DFT results

2H-tungsten(IV) selenide, shear strain of +3.38% between the [11$\bar{2}$0] and [1$\bar{1}$00] directions by r²SCAN+rVV10 → hole effective mass m$_h$* harmonically averaged over directions 0.826 m_e, strain energy 5.883 meV per atom, shear stress component 2.683 GPa [measured: WSe2 (1H monolayer, P63/mmc): hole mass 0.4 m_e (monolayer, doped, scanning SET compressibility)]
triclinic C$_7$H$_7$FN$_2$S (space group P$\bar{1}$), at a pressure of 2 GPa by rVV10 → hole effective mass m$_h$* harmonically averaged over directions 3.035 m_e
triclinic Al$_2$In$_2$Li$_4$Se$_3$S$_5$ (space group P1), +0.5% equibiaxial strain in (100) by DFT-r2SCAN (remark: doubtful) → hole effective mass m$_h$* harmonically averaged over directions 0.700 m_e
monoclinic C$_6$H$_{14}$N$_4$O$_6$ (space group P2$_1$/c), +4.5% equibiaxial strain in (100) by r²SCAN+D3(BJ) (remark: doubtful) → hole effective mass m$_h$* harmonically averaged over directions 5.362 m_e
hexagonal rubidium indium thallium selenide RbIn$_2$TlSe$_4$ (space group P$\bar{6}$m2) by DFT-PBEsol → hole effective mass m$_h$* harmonically averaged over directions 0.682 m_e
tetragonal beryllium potassium fluoride BeK$_2$F$_4$ (space group I$\bar{4}$2m) by DFT-PBEsol (remark: doubtful) → hole effective mass m$_h$* harmonically averaged over directions 7.121 m_e
monoclinic NaO$_2$Cl (space group C2/c) by DFT-r2SCAN → hole effective mass m$_h$* harmonically averaged over directions 4.585 m_e
BaSnCl4 (space group P4/mmm) by DFT-PBEsol → hole effective mass m$_h$* harmonically averaged over directions 1.280 m_e, Hill shear modulus 11.41 GPa, Young's modulus (Voigt–Reuss–Hill average) 31.17 GPa, single-crystal elastic constant C11 55.26 GPa, single-crystal elastic constant C12 34.44 GPa
B8 beryllium selenide, at a pressure of 4 GPa by DFT (LDA) → hole effective mass m$_h$* harmonically averaged over directions 0.397 m_e
tetragonal Sn$_4$PtNiFe$_2$Ta$_4$ (space group I$\bar{4}$) by DFT (LDA) → hole effective mass m$_h$* harmonically averaged over directions 1.154 m_e
orthorhombic thallium lead triiodide (space group Cmcm), (001) in-plane biaxial strain of +3.6%, no out-of-plane cell relaxation by DFT-PBEsol → hole effective mass m$_h$* harmonically averaged over directions 0.770 m_e, strain energy 12.65 meV per atom, mean biaxial stress (tension positive) 1.282 GPa
post-aragonite barium carbonate by DFT-HSE06 (remark: doubtful) → hole effective mass m$_h$* harmonically averaged over directions 2.133 m_e
tetragonal Ge$_7$Si (space group P$\bar{4}$m2), (001) in-plane biaxial strain of -2.4%, no out-of-plane cell relaxation by DFT-PBEsol (remark: doubtful: the gap is so narrow that the bands may be inverted) → hole effective mass m$_h$* harmonically averaged over directions 0.081 m_e
CdAl4Sb4Se (space group R3m) by DFT (LDA) → hole effective mass m$_h$* harmonically averaged over directions 0.182 m_e
rhombohedral CsNaTlBi intermetallic (space group R3m) by optB86b-vdW → hole effective mass m$_h$* harmonically averaged over directions 0.449 m_e
cubic perovskite barium metatitanate by optB88-vdW (remark: doubtful) → hole effective mass m$_h$* harmonically averaged over directions 1.116 m_e
tetragonal Cd$_2$SeTe (space group P$\bar{4}$m2), uniaxial strain ∥ [100]: +3% by PBEsol+D3(BJ) → hole effective mass m$_h$* harmonically averaged over directions 0.179 m_e, strain energy 3.349 meV per atom, σ (uniaxial, tension positive) 1.199 GPa
B3 beryllium telluride by DFT-PBEsol → hole effective mass m$_h$* harmonically averaged over directions 0.274 m_e
rhombohedral yttrium tungsten sulfide Y$_6$WS$_{12}$ (space group R$\bar{3}$), -1.6% equibiaxial strain in (0001) by DFT-r2SCAN → hole effective mass m$_h$* harmonically averaged over directions 0.649 m_e, strain energy 5.018 meV per atom, mean biaxial stress (tension positive) -2.126 GPa
CuPS3 (space group P42/mnm), at 4 GPa by GAM → hole effective mass m$_h$* harmonically averaged over directions 1.533 m_e
orthorhombic cesium zinc sulfide Cs$_2$ZnS$_2$ (space group Ibam) by DFT-PBEsol (remark: doubtful) → hole effective mass m$_h$* harmonically averaged over directions 1.656 m_e
trigonal In$_2$GeCl$_6$ (space group P$\bar{3}$m1) by r²SCAN+rVV10 → hole effective mass m$_h$* harmonically averaged over directions 1.003 m_e
orthorhombic C$_4$H$_{16}$Cl$_6$N$_2$Pt (space group Immm) by HSE06+D3(BJ) (remark: doubtful) → hole effective mass m$_h$* harmonically averaged over directions 5.198 m_e
orthorhombic CdAu$_2$GeS$_4$ (space group Pmn2$_1$) by DFT-PBEsol (remark: doubtful) → hole effective mass m$_h$* harmonically averaged over directions 0.722 m_e